Computed values

Formula  Symmetry  System  Functional  Remark  Result  measured
Ti3Ge  Pm-3n  -  SG4  -  bulk modulus B0 134 GPa  -
U3O8 (triuranium octaoxide)  Cmmm, No. 65  +2.25% (010) biaxial strain  WC  -  magnetization M 0.18 Bohr magnetons per atom  -
Ta3Hf3GeSi2  P-62m, No. 189  -  GAM  -  average DOS within approximately ±0.2 eV of the Fermi level 0.645 states/eV per atom  -
KNaZnCdSbP  P3m1, No. 156  -  evGW@r2SCAN  -  computed band gap 1.11 eV  -
Zn2GaAl3O8  Cm  -  MACE-MPA-0 (machine-learned potential)  -  bulk modulus B0 184 GPa  -
CaSb4  P21/c  -  PBEsol  -  bulk modulus B0 26 GPa  -
C16H2Br2F10N4  P-1  at 4 GPa  AM05  doubtful  CBM effective mass 4.65 m_0  -
PdSnS  Pca2_1, No. 29  -  LAK  doubtful  CBM effective mass 0.18 m_0  -
L12 TiPt3  Pm-3m, No. 221  uniaxial strain ∥ [110]: -1%  r²SCAN  -  strain energy 1.569 meV/atom; uniaxial stress (tension positive) -3.386 GPa  -
Li3AcAs2  P-3m1  -  r2SCAN+SOC  -  CBM effective mass 0.33 m_0  -
Cs2TlPO4  Imm2, No. 44  -  MGGAC  doubtful  harmonic mean of the directional hole effective masses 3.078 m_0  -
Ta3CrAl2C2  P3m1  -  HISS  -  computed band gap 0.00 eV  -
Ti6Co5Ir  Immm, No. 71  uniaxial strain ∥ [010]: -1%  PBEsol  -  average DOS within approximately ±0.4 eV of the Fermi level 1.071 states/eV per atom; near-EF spin polarization 15.72 %; max. atomic spin moment ms 0.940 μB; strain energy 0.729 meV/atom; uniaxial stress (tension positive) -1.550 GPa  -
Hf8Ru3Pd  P4/mmm  -  PBEsol+DMFT  -  largest paramagnetic-state d-shell local moment at long times 0.091 μB; largest instantaneous d-shell moment m_inst 1.458 μB; quasi-particle mass in units of the bare band mass 1.032  -
Na5AuAs2  R-3m  -  PBEsol  without LO-TO splitting  highest Γ-point phonon frequency 209 cm-1  -
Ge3Bi2Te6  R3m, No. 160  uniaxial strain ∥ [11-20]: +1.5%  HSE06  -  computed band gap 0.00 eV  unstrained Ge3Bi2Te6 (R-3m): band gap = 0.24 eV (0 K)
BeHg3SeTe3  Amm2, No. 38  at 2 GPa  PET-OMat-S (machine-learned potential)  -  mean atomic volume 30.0 Å³/atom  -
Sr3V2O8  C2  -1.6% biaxial strain in the (001) plane  HSE06  -  computed band gap 5.24 eV  unstrained Sr3V2O8 (R-3m): band gap = 3.45 eV (powder, 295 K, UV-visible diffuse reflectance)
Cd4ZnS4Se  R3m  -  HSE06  -  computed band gap 2.13 eV  -
Rh3Ni  P6_3/mmc, No. 194  at 8 GPa  SCAN  -  average DOS within approximately ±0.2 eV of the Fermi level 0.965 states/eV per atom; near-EF spin polarization -30.77 %; max. atomic spin moment ms 1.007 μB  -
Mo2CoGe  F-43m, No. 216  constrained to the Fe2CoGe lattice  WC  -  average DOS within approximately ±0.2 eV of the Fermi level 0.857 states/eV per atom; average vF 2.603 10⁵ m/s; near-EF spin polarization 18.53 %; max. atomic spin moment ms 0.235 μB  -
Ba2SrIrO6  Fm-3m, No. 225  -  r²SCAN  -  magnetization M 0.30 Bohr magnetons per atom  -
In3GaPAs3  P3m1, No. 156  -0.75% (0001) biaxial strain  PBE0  -  computed direct gap Eg,dir 1.238 eV  -
TaTiMn  Imma  on the lattice of TaVMn  r²SCAN  -  average DOS within approximately ±0.2 eV of the Fermi level 0.642 states/eV per atom  -
CsCl-type TaMo  -  -  EAM (force field)  without LO-TO splitting  highest Γ-point phonon frequency 174 cm-1  -
V11Mo  Immm, No. 71  uniaxial strain ∥ [010]: -0.75%  r2SCAN+SOC  -  average DOS within approximately ±0.4 eV of the Fermi level 1.474 states/eV per atom  -
Sc2CI2  R-3m, No. 166  relaxed from C2/m  HSE06+D3  -  computed band gap 0.71 eV  -
BaMnAl6  P4/mmm, No. 123  -  MACE-MPA-0 (machine-learned potential)  -  polycrystalline shear modulus in the Voigt-Reuss-Hill approximation 32.73 GPa; E_Hill 84.07 GPa; C11 115.4 GPa; C12 25.85 GPa; C13 45.77 GPa; C33 122.2 GPa  -
Co2PdSi2  P3m1, No. 156  constrained to the Co2NiSi2 lattice  r²SCAN  -  computed band gap 0.00 eV  -
SrH2F4  Fddd, No. 70  constrained to the CaH2F4 lattice  r²SCAN  doubtful  harmonic mean of the directional hole effective masses 5.513 m_0  -
Ta2RhAuCo2Cd2  P-4m2  +3% biaxial strain in the (110) plane  PBEsol  -  lattice parameter along the a axis 4.130 Å; cell length c 14.80 Å; mass per unit volume 13.23 g cm⁻³; mean nearest-neighbour distance 2.718 Å; shortest Co–neighbor distance in the first coordination shell 2.638 Å; maximum first-shell Co–neighbour separation r_max 2.999 Å  -
ScBiS3  R3c, No. 161  -1% (0001) biaxial strain  HSE06  -  ε⊥ (normal to the (0001) plane) 1.001 %  -